Calculations on CuAu-ordered AlGaAs2 (P-4m2) (+3% biaxial strain in the (110) plane) with PBE yield a lattice constant a of 4.068 Å, a lattice constant c of 5.908 Å, a density of 4.194 g/cm³, a mean distance to the nearest neighbour of 2.511 Å, a shortest distance from Ga to its first shell of neighbours of 2.519 Å and a longest distance from Ga to its first shell of neighbours of 2.519 Å. Calculations on CrMo<sub>4</sub>Zr<sub>3</sub>N<sub>8</sub> (P3m1) (+0.8% uniaxial strain along [0001]) with PBEsol (remark: doubtful) yield a lattice constant a of 2.903 Å, a lattice constant c of 22.83 Å, a density of 8.188 g/cm³, a mean distance to the nearest neighbour of 2.171 Å, a shortest distance from Mo to its first shell of neighbours of 2.156 Å and a longest distance from Mo to its first shell of neighbours of 2.200 Å. Calculations on MnI<sub>2</sub> (C2/m) with rev-vdW-DF2 yield a lattice constant a of 7.113 Å, a lattice constant b of 4.085 Å, a lattice constant c of 6.744 Å, a density of 5.233 g/cm³, a mean distance to the nearest neighbour of 2.876 Å and a β of the conventional cell of 90.20 °. Measurements on MnI2 (hexagonal, P-3m1) find a density of 5.04 g/cm³ (298 K). With r2SCAN, we obtain for WO<sub>3</sub> (P-42<sub>1</sub>m) (+0.5% uniaxial strain along [110]) a lattice constant a of 7.577 Å, a lattice constant c of 3.891 Å, a density of 6.893 g/cm³, a mean distance to the nearest neighbour of 1.783 Å, a shortest distance from W to its first shell of neighbours of 1.762 Å and a longest distance from W to its first shell of neighbours of 2.141 Å. In experiments on unstrained WO3 (P21/c), the density is 7.16 g/cm³ (specific gravity). With PBE, we obtain for ScTi4TaGa8 (C2/m) (-3% uniaxial strain along [001]) a lattice constant a of 8.509 Å, a lattice constant b of 6.615 Å, a lattice constant c of 8.251 Å, a density of 7.077 g/cm³, a mean distance to the nearest neighbour of 2.616 Å and a shortest distance from Ti to its first shell of neighbours of 2.661 Å. Calculations on Cr<sub>2</sub>Hg<sub>4</sub>As<sub>3</sub>I<sub>3</sub> (Pm) (+1.5% biaxial strain in the (100) plane) with PBEsol yield a lattice constant a of 7.470 Å, a lattice constant b of 4.585 Å, a lattice constant c of 10.68 Å, a density of 6.868 g/cm³, a mean distance to the nearest neighbour of 2.577 Å and a shortest distance from Hg to its first shell of neighbours of 2.512 Å. Calculations on Mn<sub>3</sub>CrO<sub>8</sub> (P6<sub>3</sub>mc) with PBE+U yield a lattice constant a of 5.776 Å and a lattice constant c of 8.881 Å. Calculations on SrSmCoO4 (Cmcm) with PBE+U yield a lattice constant a of 5.337 Å, a lattice constant b of 12.17 Å and a lattice constant c of 5.357 Å. Calculations on Na2ZnSiO4 (Pc) (+2.4% biaxial strain in the (001) plane) with r2SCAN yield a lattice constant a of 5.355 Å, a lattice constant b of 5.577 Å, a lattice constant c of 8.629 Å, a density of 3.323 g/cm³, a mean distance to the nearest neighbour of 1.841 Å and a shortest distance from Si to its first shell of neighbours of 1.640 Å. As measured, Na2ZnSiO4 (Pc) has a = 5.24 Å (diffraction, on the paper's own axes). As measured, unstrained Na2ZnSiO4 (Pc) has a density of 3.4 g/cm³ (single crystal). With PBE, we obtain for TaVO5 (Pm) a lattice constant a of 3.846 Å, a lattice constant b of 3.688 Å, a lattice constant c of 6.545 Å, a density of 5.694 g/cm³, a mean distance to the nearest neighbour of 1.833 Å and a β of the conventional cell of 101.5 °. With PBE, we obtain for TaAlBa<sub>2</sub>Se<sub>6</sub> (P4/mmm) (at 3 GPa) a lattice constant a of 5.038 Å, a lattice constant c of 10.09 Å, a density of 6.200 g/cm³, a mean distance to the nearest neighbour of 2.702 Å, a shortest distance from Ba to its first shell of neighbours of 3.432 Å and a longest distance from Ba to its first shell of neighbours of 3.703 Å. Calculations on InGaSe2 (R3m) with PBE+D3(BJ) yield a lattice constant a of 3.897 Å, a lattice constant c of 24.46 Å, a density of 5.304 g/cm³ and a mean distance to the nearest neighbour of 2.572 Å.